First-principles data

Task: estimate the r²SCAN+D4 result for Pd2Ga (#62).
Answer: V/N 14.4 Å^3/atom
When it is measured, the volume is 14.54 Å³/atom (diffraction).

Q: What does r2SCAN give for dwornikite (NiSO4·H2O)?
A: The V/N is 9.5 Å^3/atom.
When NiSO4·H2O (C2/c) is measured, the volume is 9.50 Å³/atom (diffraction).

Task: estimate the vdW-DF3-opt2 result for cubic RbBH4 (F-43m).
Answer: V/N 13.4 Å^3/atom

Task: estimate the rev-vdW-DF2 result for cesium thiocyanate (#62).
Answer: V/N 25.8 Å^3/atom
Experimentally, CsSCN (Pnma) has a volume of 26.31 Å³/atom (diffraction).

Q: What does PBEsol give for manganese bismuth telluride (#166)?
A: The V/N is 30.4 Å^3/atom.
Experimentally, Bi2MnTe4 (R-3m) has a volume of 31.69 Å³/atom (diffraction).

Q: What does HSE06 give for AgBiP2Se6 (#148)?
A: The V/N is 29.0 Å^3/atom.
When AgBiP2Se6 (R-3) is measured, the volume is 25.30 Å³/atom (293 K, diffraction).

Q: What does revPBE+D3 give for Mg3(BO3)2 (Pnnm)?
A: The V/N is 9.3 Å^3/atom.
Experimentally, it has a volume of 9.29 Å³/atom (diffraction).

Task: estimate the HSEsol result for β-MnS (F-43m).
Answer: V/N 21.4 Å^3/atom
Experiment gives MnS (F-43m) a volume of 21.95 Å³/atom (diffraction).

Q: What does BEEF-vdW give for CsSc(SeO3)2 (#62)?
A: The V/N is 18.6 Å^3/atom.
In experiments on it, the volume is 17.12 Å³/atom (298 K, diffraction).

Task: estimate the B3LYP result for half-Heusler LaPdBi.
Answer: V/N 28.9 Å^3/atom

Q: What does vdW-DF2 give for perovskite barium stannate?
A: The V/N is 15.4 Å^3/atom.
Experimentally, it has a volume of 13.87 Å³/atom (diffraction).

Task: estimate the PBEsol result for tolbachite (copper(II) chloride) (#12).
Answer: V/N 22.3 Å^3/atom
When it is measured, the volume is 21.92 Å³/atom (diffraction).

Task: estimate the HSE06 result for Na2CdSnS4 (#5).
Answer: V/N 27.1 Å^3/atom

Q: What does vdW-DF3-opt2 give for cesium tin iodide (#62) (remark: it relaxed far from the starting structure)?
A: The V/N is 45.1 Å^3/atom.
As measured, it has a volume of 43.59 Å³/atom (300 K, diffraction).

Q: What does LDA give for cesium silver antimony chloride double perovskite?
A: The V/N is 28.0 Å^3/atom.
In experiments on it, the volume is 30.32 Å³/atom (213 K, diffraction).

Q: What does r²SCAN0 give for alpha-Sr3(PO4)2 (R-3m)?
A: The V/N is 12.6 Å^3/atom.
Measurements on it find a volume of 12.69 Å³/atom (diffraction).